Formula	Symmetry	Case	expt.	Functional	Remark	Result
SnGeSi4	I-4m2	(1,1) superlattice	-	PBEsol	-	Voigt–Reuss–Hill shear modulus 50.21 GPa; Young's modulus (Voigt–Reuss–Hill average) 123.9 GPa; maximum zone-centre phonon frequency ω_max of the modelled cell 462.1 cm-1; Poisson's ratio (Voigt–Reuss–Hill average) 0.234; theoretical Vickers hardness (Hv, empirical model) 7.582 GPa; longitudinal sound speed in the polycrystalline material 6.227 km s⁻¹
ordered ZnSe0.5S0.5	P3m1	(4,4) superlattice	-	PBEsol	-	hole effective mass (harmonic mean over directions) 0.352 mₑ
NbSbTe8	P422	1 + 1 superlattice	-	LDA	-	near-Fermi-level density of states (DOS, window half-width ≈ 0.4 eV) 0.407 states/eV per atom
Cd3STe2	Imm2	-	-	RPBE	doubtful: it includes the strain energy of another functional's geometry	formation energy from the elements -0.47 eV/atom
Ta2HfNbV2C4	Pm	(1,1) superlattice	-	PBE	-	theoretical band-gap energy 0.00 eV
Ag3Au3In2	P-6m2	-	-	r2SCAN	doubtful: the average over energy may be far from the value at the Fermi level itself, and can even change the other way	near-Fermi-level density of states (DOS, window half-width ≈ 0.4 eV) 0.304 states/eV per atom
ordered ZrTa0.5Nb0.5N2	Cm	(1,1) superlattice	-	PBEsol	-	formation energy from the elements -1.61 eV/atom
Pd4BiAs2PBr4	P1	1 + 1 superlattice	-	PBE	-	near-Fermi-level density of states (DOS, window half-width ≈ 0.4 eV) 0.369 states/eV per atom
MnNi3Zn4	P4/mmm	-	-	MACE-MPA-0 (machine-learned potential)	-	volume per atom 12.4 A^3/atom
WMoN2	P63/mmc	-	-	PBEsol	-	volume per atom 9.9 A^3/atom
Ru2NiPtGeSi3	Pm	(1,1) superlattice	-	PBE	-	formation energy from the elements -0.53 eV/atom
ordered In0.5Ga0.5S	-	2D form, bilayer, 180° twist, S on top of S	-	HSE06+D3(BJ)	doubtful	ionization potential (IP) 6.34 eV
hafnium(IV) sulfide (HfS2)	-	2D form, bilayer, 180° twist, S on top of S	-	PBE+D3(BJ)	-	theoretical lowest direct bandgap 1.900 eV
ZrMoGe2Si2	Amm2	-	-	PET-OMAD-S (machine-learned potential)	-	B0 147 GPa
NaNbO3	Amm2	-	NaNbO3 (Pbcm): volume = 11.88 Å³/atom (diffraction)	r2SCAN	-	volume per atom 12.4 A^3/atom
platinum(IV) selenide (PtSe2)	-	2D form	-	WC	-	ionization potential (IP) 5.68 eV
Sr2ZrSnO6	P4/mmm	-	-	LDA	doubtful: it includes the strain energy of another functional's geometry	formation energy from the elements -3.10 eV/atom
ordered Cs0.5Rb0.5CuS2	Amm2	(1,1) superlattice	-	PBEsol	doubtful	hole effective mass (harmonic mean over directions) 2.670 mₑ
hafnium(IV) selenide (HfSe2)	-	2D form, bilayer, 0° twist, Se over deeper-lying Se	-	HSE06+D3(BJ)-ATM	-	theoretical lowest direct bandgap 2.202 eV
ordered Ba0.5Sr0.5PtAs0.5P0.5	P-3m1	(2,2) superlattice	-	PBEsol	-	volume per atom 23.5 A^3/atom
SbAlNAs	P3m1	-	-	MACE-MPA-0 (machine-learned potential)	-	elastic tensor component C44 16.60 GPa; maximum zone-centre phonon frequency ω_max of the modelled cell 527.5 cm-1
TaNbCN	P-6m2	(2,2) superlattice	-	PET-MAD-S 1.6 (machine-learned potential)	-	volume per atom 11.2 A^3/atom
Al2SeS	-	sheet, two layers, parallel, Se over a hollow	-	r2SCAN+D4	-	EA 4.02 eV
molybdenum(IV) selenide (MoSe2)	-	2D form, bilayer, one layer rotated by 180°, Se directly above Mo	-	LDA	-	binding energy per unit area between the two layers 0.229 J m⁻²
CuPt	P4/mmm	(1,1) superlattice	-	PET-MAD-S 1.6 (machine-learned potential)	-	volume per atom 13.5 A^3/atom
Al2GeI2	-	2D form, bilayer, one layer rotated by 180°, I directly above Al	-	PBE+D3(BJ)	-	E_vac − EF 4.49 eV
Sb2SeTe2	-	sheet, two layers, turned 180°, Te over Se	-	PBE+D3(BJ)	doubtful	EA 4.96 eV
In6AsPSb4	P3m1	(1,1) superlattice	-	HSE06	-	theoretical band-gap energy 0.00 eV
La4SbBi3	Pm-3m	-	-	PBE	-	a-axis lattice constant 6.628 Å; density ρ 7.440 g/cm^3; average nearest-neighbor distance ⟨dNN⟩ 3.314 Å; average distance d_avg from La to the 6 nearest atoms 3.314 Å
CoNiSSe	P3m1	(1,1) superlattice	-	MACE-MPA-0 (machine-learned potential)	-	maximum zone-centre phonon frequency ω_max of the modelled cell 220.5 cm-1
BiSbSe2Te	-	2D form, parallel bilayer, Se-on-Sb stacking	-	PET-MAD-S 1.6+D3(BJ) (machine-learned potential)	-	binding energy per unit area between the two layers 0.324 J m⁻²
Sb2Se2Te	-	2D form, bilayer, one layer rotated by 180°, Se directly above Te	-	HSE06	-	theoretical lowest direct bandgap 0.954 eV